Calculated properties

When K2NiF4-type Ca2GeO4 (I4/mmm) (+1.5% (100) biaxial strain, out-of-plane dimension fixed) is calculated with PBEsol, the mh* (harmonic average over directions) is 1.249 m_0, the median optical excitation energy is 8.599 eV, the elastic strain energy is 5.365 meV/atom and the avg. in-plane stress (+ = tension) is 5.184 GPa.
We ran LDA on TaCo6Ti5 (Cmmm) (at 5 GPa) and found that its electronic density of states near the Fermi level (within about 0.4 eV) is 1.301 states/eV per atom and its maximum spin magnetic moment on a single atom is 0.007 μB.
We ran CHGNet 0.3.0 (machine-learned potential) on high-pressure clinoenstatite (MgSiO3) (C2/c) (+3.6% shear strain between [001] and [010]) and found that its elastic strain energy is 3.095 meV/atom and its tangential stress is 2.640 GPa.
When In2S2Te (Immm) is calculated with WC, the cell volume per atom is 27 Å³ per atom.
When LiS8 (Cm) (at 4.5 GPa) is calculated with PET-MAD-S 1.6 (machine-learned potential), the cell volume per atom is 20 Å³ per atom.
We ran r²SCAN on Pd2C (I4/mcm) (lattice parameters set to Pd2B values) and found that its electronic density of states near the Fermi level (within about 0.2 eV) is 0.450 states/eV per atom.
When La2Fe17 (R-3m) is calculated with r²SCAN, the net spin moment is 2.2 μ_B/atom.
We ran PET-OMat-S (machine-learned potential) on Mg5NiIn (P4/mmm) (under biaxial strain of +0.75% in the (001) plane) and found that its elastic strain energy is 0.475 meV/atom and its avg. in-plane stress (+ = tension) is 0.484 GPa.
We ran HSE06 on Ca2LaNaSe4 (Cmmm) and found that its calculated E_gap is 2.9 eV.
We ran optB88-vdW on CsGeO6Cl (P312) (uniaxial [11-20] strain of +1.6%, laterally clamped) and found that its electron effective mass m* is 0.64 m_0.
When V5CN4 (R-3m) is calculated with MACE-MPA-0 (machine-learned potential), the Hill-averaged shear modulus GH is 90.77 GPa, the Young's modulus E in the Hill approximation is 246.4 GPa, the elastic stiffness constant C11 is 401.4 GPa, the elastic stiffness constant C12 is 237.2 GPa, the elastic stiffness constant C13 is 232.6 GPa and the elastic stiffness constant C33 is 385.8 GPa.
When Ga2ScAl3N4P2 (Cm) (+2% biaxial strain in the (001) plane) is calculated with HSE06, the cell volume per atom is 15 Å³ per atom.
We ran BEEF-vdW on TaOI3 (C2/m) and found that its calculated smallest valence-to-conduction band gap at the same k-point is 1.045 eV.
When MgAg2GeTe4 (C2) is calculated with HSE06, the energy difference ΔE with respect to the I-42m ordered configuration is -12.49 meV/atom.
We ran r²SCAN on hcp Cr (P63/mmc) and found that its cell volume per atom is 12 Å³ per atom. In experiments on Cr (Im-3m), the volume is 11.99 Å³/atom (diffraction).
We ran PBEsol on AgCuAlInS4 (I-4) and found that its Hill-averaged shear modulus GH is 23.67 GPa, its Young's modulus E in the Hill approximation is 64.39 GPa, its elastic stiffness constant C11 is 96.78 GPa, its elastic stiffness constant C12 is 69.84 GPa and its elastic stiffness constant C13 is 65.76 GPa.
When Hg3Zn3S4Se2 (P3m1) (uniaxial strain ε = +1.5% along [11-20]) is calculated with r²SCAN, the elastic strain energy is 0.805 meV/atom and the uniaxial stress (tension positive) is 0.763 GPa.
When Ir5GaAl4 (P4/mmm) is calculated with PBEsol, the compression modulus is 246 GPa.
When CaSn2Te3 (P-3m1) (-1% biaxial strain in the (0001) plane) is calculated with PBEsol, the mh* (harmonic average over directions) is 0.116 m_0, the elastic strain energy is 1.378 meV/atom and the avg. in-plane stress (+ = tension) is -0.647 GPa.
We ran PBEsol on YVNO (P4/mmm) (remark: doubtful: the gap is so narrow that the bands may be inverted) and found that its mh* (harmonic average over directions) is 2.681 m_0.
We ran LMBJ on MgMnSe2 (P-4m2) (at 3 GPa) and found that its calculated E_gap is 1.6 eV.
We ran RPA@r2SCAN on Sc3AlO (Pm-3m) (remark: doubtful: it includes the strain energy of another functional's geometry) and found that its E_form is -1.5 eV atom⁻¹.
We ran HSE06+D3(BJ) on C3H5Sb3O8 (Cmc21) and found that its calculated E_gap is 0.0 eV.
When La4SiO8 (C2/m) is calculated with PBEsol (remark: doubtful: two programs disagree under PBEsol), the mh* (harmonic average over directions) is 3.493 m_0.
When HfSnPt2Se8 (P2/m) (under biaxial strain of +1.5% in the (001) plane) is calculated with HSE06, the calculated smallest valence-to-conduction band gap at the same k-point is 1.176 eV.
When δ-GaSe (P63mc) (uniaxial strain ε = +2.4% along [1-100]) is calculated with HSE06+D3, the calculated E_gap is 1.7 eV. Measurements on GaSe (P63mc) find a band gap of 3.5 eV (film, 1 layer, 77 K, scanning tunnelling spectroscopy).
We ran PBEsol on UTi2O6 (C2/m) and found that its maximum spin magnetic moment on a single atom is 1.642 μB.
We ran TPSS on TiNbTe (P4/nmm) (remark: doubtful: it includes the strain energy of another functional's geometry) and found that its E_form is -0.5 eV atom⁻¹.
We ran HSE06 on B2 SnTe (at 2 GPa) and found that its calculated E_gap is 0.0 eV. In the lab, SnTe (NaCl type, Fm-3m) at ambient pressure shows a band gap of 0.18 eV (at L).
We ran WC on Ni4In3Sn2Sb (P3m1) (under biaxial strain of -2.4% in the (0001) plane) and found that its electronic density of states near the Fermi level (within about 0.2 eV) is 0.371 states/eV per atom.
When Au5Pt (P-62m) is calculated with PET-OMat-S (machine-learned potential), the E_form is 0.0 eV atom⁻¹.
When YPd2Bi (P4/mmm) (P4/mmm chemical order, 33% hetero-pairs) is calculated with TPSS (remark: doubtful: it includes the strain energy of another functional's geometry), the energy difference ΔE with respect to the Fm-3m ordered configuration is 101.8 meV/atom.